| Compound | Symmetry | System | Theory | Remark | Computed E$_g$ [eV] | lab value |
|---|---|---|---|---|---|---|
| SnGeSi$_4$ | No. 119 | - | r2SCAN0 | - | 1.61 | - |
| Al$_2$ZnNiBa | No. 107 | - | DFT-PBEsol | - | 0.00 | - |
| Mg$_2$RaSe$_3$ | No. 71 | - | DFT-HSE06 | - | 2.67 | - |
| Pt$_2$RuV | No. 123 | lattice fixed to that of VFePt$_2$ | DFT-r2SCAN | - | 0.00 | - |
| AgCuCdSnS4 | I-4 | - | mBJ | - | 0.69 | - |
| Mg$_4$CdS$_2$Se$_3$ | No. 160 | - | r2SCAN+rVV10 | - | 2.65 | - |
| PbSi4O9 | C2 | - | vdW-DF3-opt2 | - | 3.27 | - |
| Ti$_2$PbO$_5$ | No. 59 | - | TPSSh | - | 3.27 | - |
| titanium(IV) selenide (TiSe$_2$) | No. 186 | +1.6% biaxial strain parallel to (0001), zero out-of-plane strain | DFT-r2SCAN | - | 0.00 | unstrained TiSe2 (1T, normal state (1x1x1), P-3m1): band gap = 0.07 eV (300 K, earlier equilibrium experiments) |
| Sn$_2$Li$_2$BrCl$_5$ | No. 1 | - | HSEsol | - | 4.24 | - |
| tantalum(V) oxide (Ta$_2$O$_5$) | No. 65 | external pressure of 1.5 GPa | DFT-r2SCAN | - | 2.65 | Ta2O5 (phase not stated): band gap = 4.0 eV (n-type) |
| Ti6Zn2As | P-62m | - | DFT-HSE06 | - | 0.00 | - |
| Bi2CrAlO6 | R3 | on the lattice of Bi2CrGaO6 | PBEsol+DMFT | - | 3.00 | - |
| SnAu$_8$ | No. 139 | lattice fixed to that of Pt$_8$Sn | SOGGA | - | 0.00 | - |
| TeSe2 | C2/m | -4.5% biaxial strain in the (100) plane | r2SCAN+D3(BJ) | - | 0.58 | - |
| Cd$_3$BeTe$_4$ | No. 121 | - | GW (G0W0 from r2SCAN) | - | 2.23 | - |
| TlAgS | No. 187 | - | WC | - | 0.00 | - |
| SrLi$_4$As$_2$ | No. 166 | - | SCAN0 | - | 2.41 | - |
| ordered AlP$_{0.4}$As$_{0.6}$ | No. 119 | -2% (110) biaxial strain | DFT (LDA) | - | 1.20 | - |
| AlRuSr$_2$O$_6$ | No. 225 | +1.5% (001) biaxial strain | DFT-HSE06 | not the ground state | 1.79 | - |
| AlVO$_2$ | No. 166 | - | r2SCAN+D3(BJ) | - | 0.00 | - |
| Pd6In3Tl2Ga | Cmmm | - | SOGGA11 | - | 0.00 | - |
| chromium silicon tritelluride (CrSiTe$_3$) | No. 148 | uniaxial [1$\bar{1}$00] strain of +2.4% | HSE06+D3(BJ) | - | 0.77 | unstrained CrSiTe3 (layered rhombohedral R-3): band gap = 0.4 eV (single crystal, 300 K, UV-visible absorption) |
| Ga$_2$AgLiS$_4$ | No. 121 | +2.4% (001) biaxial strain | HISS | - | 2.97 | - |
| Ti3WPd2 | Cmmm | at 3 GPa | DFT (LDA) | - | 0.00 | - |
| VCo3S4 | P-43m | on the lattice of VCo3Se4 | DFT-PBEsol | - | 0.00 | - |
| Na2PbHgCl6 | R3 | +1.5% uniaxial strain along [1-100] | DFT-HSE06 | - | 3.35 | - |
| r-boron nitride | No. 160 | - | TPSSh | - | 5.00 | optical gap = 5.95 eV (3-layer polytype, 8 K, micro-photoluminescence) |
| theta-Ni2Si | P63/mmc | - | AM05 | - | 0.00 | Ni2Si (Pnma): band gap = 0 eV (metallic, no gap) |
| Sc3Si2 | P4/mbm | - | r2SCAN+SOC | - | 0.00 | - |
| TaNbMo2 | P4/mmm | - | WC | - | 0.00 | - |
| Co$_3$YB$_2$ | No. 191 | external pressure of 15 GPa | HSEsol | - | 0.00 | Co3YB2 (P6/mmm) at ambient pressure: band gap = 0 eV (a metal, no gap) |